Simulation summary

We ran DFT-PBEsol on Co$_{6}$ZrNiGe$_{5}$ in P$\bar{6}$m2 (remark: doubtful) and found that its density of states within about 0.4 eV of the Fermi level is 1.017 states/eV per atom and its spin polarisation near the Fermi level is -11.59 %. We ran EAM (force field) on Fe4PtNi3 in I4/mmm (remark: without LO-TO splitting) and found that its highest zone-center phonon is 294 cm⁻¹. We ran DFT-PBE on AlB3As4 in Imm2 (remark: doubtful: it includes the strain energy of another functional's geometry) and found that its formation energy is 0.51 eV per atom. We ran PBE0@PBE on low cristobalite (silica) and found that its calculated smallest direct gap is 8.174 eV. Measurements on SiO2 (P42/mnm) find an optical gap of 8.75 eV (single crystal, 290 K, optical absorption threshold). We ran MACE-MPA-0 (machine-learned potential) on KInClBr in P4mm (biaxial ε$_{∥}$ = +2%, (100) plane) and found that its volume is 32.1 Å³ per atom. We ran DFT-PBE on CdMgZn$_{2}$Se$_{4}$ in P$\bar{4}$2m ((110) biaxial strain, ε$_{∥}$ = +2.4%, ε$_{⊥}$ = 0) (remark: doubtful) and found that its static dielectric constant is 10.9. We ran DFT-r2SCAN on ordered W$_{0.375}$Mo$_{0.625}$N in Cm (biaxial ε$_{∥}$ = -1%, (001) plane) and found that its density of states within about 0.4 eV of the Fermi level is 0.362 states/eV per atom, its energy relative to the unstrained cell is 3.898 meV/atom and its mean in-plane stress, positive in tension is -6.125 GPa. When rubidium hexafluoroplatinate(IV) in P$\bar{3}$m1 (+0.75% shear, axes [11$\bar{2}$0] and [1$\bar{1}$00]) is calculated with DFT-PBE, the mean distance to the nearest neighbour is 2.211 Å, the shortest distance from Rb to its first shell of neighbours is 3.056 Å and the longest distance from Rb to its first shell of neighbours is 3.122 Å.